First-principles data

crystal; space group; case; method; remark; result; measured
calcium ferrite-type CaAl2O4; Pnma; -; r²SCAN+rVV10; -; theoretical energy gap 5.5 eV; -
antiperovskite BiCa3N(100) surface; Pm-3m, cubic; -; r²SCAN; may be polar; γ_surf 1.0 J/m²; -
Ti2CoNi; P4/mmm; -; r²SCAN; -; "crystallographic density Dx 6.63 g/cm3; formation energy ΔEcp relative to the most competing phases 40 meV/atom; cohesive energy (E_coh) 5.03 eV/atom; DOS at EF 0.87 per eV per atom"; -
Rh2NiSr2; Cmce, orthorhombic; -; r²SCAN; -; "G-modulus 29 GPa; E-modulus 75 GPa"; -
rubidium hexafluoroantimonate; R-3, rhombohedral; -; r²SCAN; -; magnetic moment per atom 0.0 Bohr magnetons per atom; -
ZnK2SiTe4; I-42m, tetragonal; -; a photovoltaic cell's simulation (drift-diffusion, with HSE06's gap and AMSET on r²SCAN's bands); -; "power conversion efficiency under 405 nm laser illumination 30.3 %; FF (laser, λ = 405 nm) 84 %; Isc per watt of incident laser power at 405 nm 325 mA/W; open-circuit voltage under 405 nm laser illumination 1.11 V"; -
CoSbS; P213; -; r²SCAN+rVV10; -; volume 16 A^3/atom; CoSbS (Pmn21): volume = 17.15 Å³/atom (diffraction)
cubic Laves phase Cr2Hf; -; no spin; r²SCAN; -; "crystallographic density Dx 10.69 g/cm3; cohesive energy (E_coh) 4.35 eV/atom; DOS at EF 0.498 per eV per atom"; Cr2Hf (C14, P63/mmc): density = 10.2 g/cm³